alpha-Cs₂MoO₄ [Pnma] by r2SCAN+rVV10 => enthalpy of formation -2.32 eV per atom; vs expt.: formation enthalpy = -1514 kJ/mol, or -2.242 eV/atom (298.15 K, solution calorimetry)
AgScHfSe2S2 [P4122] by HSE06 => enthalpy of formation -1.50 eV per atom
Mg3RuI8 [P2/m] by HSE06+D3 => enthalpy of formation -0.97 eV per atom
Be₂NiPt [P4/mmm] by r²SCAN => enthalpy of formation -0.61 eV per atom